When Al4P2AsSb [Pmm2, no. 25] (-3% biaxial strain in the (010) plane, other dimensions held) is calculated with GFN1-xTB (tight binding) (remark: without LO-TO splitting), the ω_max(Γ) is 457 cm^-1. We ran RPBE+D3 on inverse perovskite Ca3SnO (+2.25% uniaxial strain along [001]) (remark: without LO-TO splitting) and found that its ω_max(Γ) is 280 cm^-1. We ran PET-OMAD-S (machine-learned potential) on Ga2Al3BAs6 [P3m1, no. 156] (remark: without LO-TO splitting) and found that its ω_max(Γ) is 597 cm^-1. When zinc silicon nitride [R3m, no. 160] is calculated with MACE-MPA-0 (machine-learned potential) (remark: without LO-TO splitting), the ω_max(Γ) is 967 cm^-1. We ran PET-OMAD-S (machine-learned potential) on cubic Laves phase yttrium dialuminide (on the lattice of LuAl2) (remark: without LO-TO splitting) and found that its ω_max(Γ) is 420 cm^-1. We ran MACE-MPA-0 (machine-learned potential) on PtFe5 [Cmmm, no. 65] (remark: without LO-TO splitting) and found that its ω_max(Γ) is 252 cm^-1. When an atomically thin sheet of tungsten disulphide (+1% uniaxial strain in its plane, at right angles to a shortest lattice vector) is calculated with PBEsol (remark: without LO-TO splitting), the ω_max(Γ) is 436 cm^-1. We ran MACE-MPA-0 (machine-learned potential) on Ti2CO2 [I-4m2] (at 2 GPa) (remark: without LO-TO splitting) and found that its ω_max(Γ) is 643 cm^-1. When L12 LuAl3 (+2% biaxial strain in the (001) plane, other dimensions held) is calculated with PET-OMAD-S (machine-learned potential) (remark: without LO-TO splitting), the ω_max(Γ) is 250 cm^-1. In the lab, unstrained AlP (F-43m) shows a zone-centre TO phonon of 13.2 THz. When zinc-blende AlP [F-43m] (+1.6% biaxial strain in the (001) plane, other dimensions held) is calculated with PBEsol+D3(BJ) (remark: without LO-TO splitting), the ω_max(Γ) is 431 cm^-1. We ran PBEsol+D3(BJ) on Al3AsSb2 [I-4m2, no. 119] (remark: without LO-TO splitting) and found that its ω_max(Γ) is 364 cm^-1. In the lab, ZnO (P63mc) shows a highest zone-centre phonon of 552 cm⁻¹ (the silent B1 mode, at 10 K, by inelastic neutron scattering, on a single crystal). When B3 zinc(II) oxide is calculated with MS2 (remark: without LO-TO splitting), the ω_max(Γ) is 386 cm^-1. When Al2NP [P-6m2] is calculated with LDA (remark: without LO-TO splitting), the ω_max(Γ) is 759 cm^-1. When ordered Sn0.25Si0.75O2 [C2, no. 5] is calculated with SevenNet-0 (machine-learned potential) (remark: without LO-TO splitting), the ω_max(Γ) is 1144 cm^-1. When a sheet of GeBi2Te4 is calculated with MACE-MPA-0 (machine-learned potential) (remark: without LO-TO splitting), the ω_max(Γ) is 189 cm^-1. When ordered In0.375Ga0.625P [P3m1, no. 156] is calculated with PET-MAD-S 1.6 (machine-learned potential) (remark: without LO-TO splitting), the ω_max(Γ) is 381 cm^-1. We ran PET-OMat-S (machine-learned potential) on ThGa2 [P6/mmm, no. 191] (+0.75% biaxial strain in the (0001) plane) (remark: without LO-TO splitting) and found that its ω_max(Γ) is 246 cm^-1. We ran LDA on delta′-LiAl3 (remark: without LO-TO splitting) and found that its ω_max(Γ) is 380 cm^-1. We ran EAM (force field) on hcp tantalum metal (remark: doubtful: it relaxed to a cell whose proportions differ from the given one's by over 8%; without LO-TO splitting) and found that its ω_max(Γ) is 127 cm^-1. We ran rigid-ion Morse (force field) on titanium orthosilicate [Cmmm, no. 65] (+1.6% biaxial strain in the (010) plane) (remark: without LO-TO splitting) and found that its ω_max(Γ) is 930 cm^-1. Experiment gives unstrained RbAgF3 (tetragonal distorted perovskite, I4/mcm) a highest zone-centre phonon of 477 cm⁻¹ (powder, 300 K, Raman). We ran LDA on RbAgF3 [Pm-3m, no. 221] (+0.5% uniaxial strain along [111]) (remark: without LO-TO splitting) and found that its ω_max(Γ) is 477 cm^-1. We ran PBE on LiMg2Pt [Fm-3m, no. 225] (-0.5% biaxial strain in the (001) plane) (remark: without LO-TO splitting) and found that its ω_max(Γ) is 393 cm^-1. We ran LDA on CdZnHg2Te4 [P-42m, no. 111] (+3% uniaxial strain along [001]) (remark: without LO-TO splitting) and found that its ω_max(Γ) is 174 cm^-1. When marcasite-type RuSb2 [Pnnm] is calculated with rev-vdW-DF2 (remark: without LO-TO splitting), the ω_max(Γ) is 232 cm^-1.